Compound  Symmetry  Functional  Volume [Å³/atom]  experimental value
monoclinic AlLi2TeI3  Cm  r2SCAN+rVV10  33.4  -
monoclinic Al2Bi2SrO7  C2/m  r²SCAN  12.1  -
monoclinic lanthanum polyphosphate  C2/m  r²SCAN  14.2  LaP3O9 (C2221): volume = 13.90 Å³/atom (diffraction)
monoclinic GaZn2Te2Cl3  Cm  r2SCAN+rVV10  28.2  -
rhombohedral Zn2MgPbTe4  R3m  r²SCAN  31.9  -
monoclinic aluminum orthoniobate  -  optB86b-vdW  11.9  -
orthorhombic CdLuCsSe3  Cmcm  r2SCAN+rVV10  30.2  -
cubic La4Si3  I-43d  r²SCAN  29.1  -
hexagonal Be3Rh  P63/mmc  GGA-PBEsol  9.2  -
tetragonal PdCa2H4  I4/mmm  GGA-PBEsol  12.0  -
Na2LiVS4  I-42m  r²SCAN  20.3  -
cubic TlK2AsS3  P213  r2SCAN+rVV10  28.5  -
orthorhombic HfSbTe  Immm  r2SCAN+D4  25.2  -
orthorhombic lithium aluminum tetrafluoride  Imm2  r²SCAN  15.9  -
cubic GaCu2Mg  Fm-3m  GGA-PBE  14.3  -
monoclinic WNbK3O7  P21/m  r2SCAN+rVV10  15.5  -
rhombohedral SnRa3S4  R3m  r2SCAN+rVV10  33.8  -
SrNb3Sn5  P6/mmm  r²SCAN  24.9  -
cubic Zn3Te  Pm-3m  r2SCAN+rVV10  19.0  -
rhombohedral NbSBr  R3m  r2SCAN+D4  21.0  -
trigonal Ag3Cs2Cl  P-3m1  vdW-DF-cx  34.3  -
rhombohedral Be2SrK2H8  R-3m  r2SCAN+rVV10  12.2  -
monoclinic Sn2KAs2  C2/m  r²SCAN  28.6  -
rhombohedral Al2Zn7Cu9Li  R3m  r²SCAN  12.6  -
cubic Cd2LiGe  F-43m  r²SCAN  19.5  -
tetragonal bismuthyl chloride  P4/nmm  r2SCAN+D3  18.6  volume = 18.59 Å³/atom (diffraction)
monoclinic ZrNaKTe3  P21/m  r2SCAN+rVV10  36.2  -
orthorhombic Be3Pd2Y  Amm2  r²SCAN  14.0  -
tetragonal TlLi3Se  I4/mmm  GGA-PBE  20.1  -
trigonal PdLi2At6  P-31m  r2SCAN+rVV10  34.8  -
Na2O2  Pa-3  r2SCAN+rVV10  13.2  Na2O2 (P-62m): volume = 12.40 Å³/atom (diffraction)
orthorhombic Re2NdSi2  Imma  r²SCAN  18.0  -